DFT results

## HfSnS2Se2 (space group #10)
MACE-MPA-0+D3(BJ) (machine-learned potential) results
formation energy per atom: -0.95 eV/atom

## Ag3In2 (space group R-3m)
PBE results
near-Fermi-level density of states (DOS, window half-width ≈ 0.4 eV): 0.295 states/eV per atom

## Pb4Te3S (space group Pm-3m)
PBEsol results
atomic volume: 31.8 A^3/atom

## GeSiN2O (space group Cm), (010) surface, 7.5 Å film
HSE06 results
conduction band minimum below the vacuum level: 4.48 eV

## LaPd2As2 (space group #139), (100) surface, 6.4 Å film
r2SCAN+SOC results
remark: doubtful: it includes the strain energy of another functional's geometry
surface energy: 1.14 J/m2

## AuCuSn2 (space group P-6m2), (11-20) surface, 8.6 Å film
PBEsol results
remark: doubtful: it includes the strain energy of another functional's geometry
surface energy: 1.00 J/m2

## TaSiC2 (space group #160)
optB88-vdW results
near-Fermi-level density of states (DOS, window half-width ≈ 0.4 eV): 0.338 states/eV per atom

## Rb5CuSe3 (space group #157), Te atom occupying a Se lattice site, 1 in 9
r2SCAN+D4 results
remark: doubtful: it includes the strain energy of another functional's geometry
substitution energy E_sub: 0.26 eV

## SnPb3Se4, 2D slab
HSE06 results
remark: doubtful: it includes the strain energy of another functional's geometry
ΔE_mix vs. isostructural 2D SnSe and 2D PbSe: 2.032 meV atom⁻¹

## Cs2O (space group R-3m), (11-20) surface, 8.5 Å film
MACE-MPA-0 (machine-learned potential) results
surface energy: 0.15 J/m2

## HfVO4 (space group #65)
AM05 results
maximum atom-resolved spin moment: 1.012 μ_B

## pyrite-type platinum diphosphide (space group #205), (001) surface, 11.4 Å film
PBEsol results
mean nearest-neighbour distance: 2.235 Å
z_max − z_min of the slab's atomic positions: 9.646 Å
shortest interatomic distance d_min: 2.176 Å

## In3GaAl2As2Sb4 (space group #8)
PBE results
atomic volume: 30.9 A^3/atom

## TiP-type hafnium monophosphide, Se atom occupying a P lattice site (site 2 of 2), 1 in 16
r2SCAN results
lattice parameter along the a axis: 3.680 Å
c-axis lattice parameter: 12.35 Å
mean dopant-site bond length (CN = 6): 2.676 Å
change in cell volume per atom: 0.788 %

## Sr2NbTiO6 (space group #123)
LAK results
near-Fermi-level density of states (DOS, window half-width ≈ 0.4 eV): 0.219 states/eV per atom

## MgO (space group F-43m)
HSE06@PBE results
calculated minimum direct band gap: 5.073 eV
experimental value: MgO (rock salt, Fm-3m): band gap 7.83 eV

## α-ZrSi (space group Pnma), Al substituting for Si, under -1.6% of biaxial strain in the (001) plane, 25% Al
PBEsol results
lattice parameter along the a axis: 6.837 Å
lattice parameter b: 3.715 Å
c-axis lattice parameter: 5.417 Å
mean dopant-site bond length (CN = 9): 2.719 Å
change in cell volume per atom: 1.885 %

## Si2GeN4 (space group #74), neutral Si vacancy (4-fold site), 28-atom cell, from the pure elements
PET-OMAD-S (machine-learned potential) results
energy of formation: 10.02 eV

## cubic CsCdCl3 (space group Pm-3m)
PBEsol results
lattice parameter along the a axis: 5.209 Å
ρ_calc: 4.133 g/cm³
mean nearest-neighbour distance: 2.820 Å
mean bond length at the Cd site for 6-fold coordination: 2.604 Å
experimental value: a = 5.2 Å (diffraction); CsCdCl3 (P63/mmc): density 3.96 g/cm³ (single crystal, measured density)

## V2TaNbO8 (space group #6)
PBE results
formation energy per atom: -2.59 eV/atom

## In2GaP2As (space group #44), (010) surface, 6.1 Å film
PBEsol results
conduction band minimum below the vacuum level: 4.51 eV

## MnFeNi2 (space group #119), (100) surface, 7.1 Å film
r2SCAN results
calculated band gap Eg: 0.00 eV

## theta-aluminium oxide (space group #12), neutral O vacancy (site 2 of 3), 60-atom cell
PBE results
calculated largest Eg near the Fermi energy: 3.385 eV
calculated HOMO-LUMO energy gap ΔEHL: 3.385 eV
experimental value: undoped Al2O3 (θ, C2/m): band gap 7.4 eV

## TiAl2 (space group Cmmm), (100) surface, 7.9 Å film
EAM (force field) results
surface energy: 1.02 J/m2

## cubic manganese hexafluorozirconate, neutral Mn vacancy, 32-atom cell
r2SCAN results
total spin moment ms of the cell: 13 μ_B
maximum atom-resolved spin moment: 4.067 μ_B

## MoSeTe (space group #186), 2D slab, 1 layer
PBE+D3(BJ) results
remark: doubtful
conduction band minimum below the vacuum level: 3.38 eV

## Pb3SnO4 (space group #25), 2D slab, 1 layer
PBE results
calculated minimum direct band gap: 2.464 eV

## In3Ga2P2As3 (space group #160)
PBEsol results
remark: doubtful: the gap is so narrow that the bands may be crossed or inverted
calculated band gap Eg: 0.04 eV

## Ga2GeSiO7 (space group #8), (010) surface, 4.1 Å film
PBE results
conduction band minimum below the vacuum level: 5.54 eV

## MgAg3, (100) film, about 8 Å thick, with Ca for the outermost Mg
PBEsol results
remark: doubtful
near-Fermi-level density of states (DOS, window half-width ≈ 0.2 eV): 0.388 states/eV per atom

## CaF2 (calcium difluoride), (111) thin film, about 13 Å thick, with Br for the outermost F
PBE results
ionisation energy: 7.51 eV

## AlAs (aluminium arsenide), (110) surface, 18.2 Å film
PBE results
surface energy: 0.72 J/m2